Compound & Symmetry & Theory & Remark & Result & experiment \\
\hline
tetragonal ScPt5Sb & P4/mmm, tetragonal & DFT-HSE06 & without LO-TO splitting & ω_max(Γ) 259 1/cm & - \\
cubic LiHfRhGe & F-43m, cubic & DFT (LDA) & - & lowest ω_opt(Γ) (< 0 if imaginary) 178.4 1/cm & - \\
trigonal Tl4Ga4Se7Te & P3m1, trigonal & PET-MAD-S 1.6 (machine-learned potential) & doubtful: it includes the strain energy of another functional's geometry & formation enthalpy -0.41 eV per atom & - \\
tetragonal ordered Cd0.6Zn0.4Se & I-4m2, tetragonal & DD-r²SCANH & - & calculated smallest direct gap 1.955 eV & Cd0.6Zn0.4Se (alloy, hexagonal wurtzite, P63mc): band gap 2.2 eV (film, 300 K, optical transmission) \\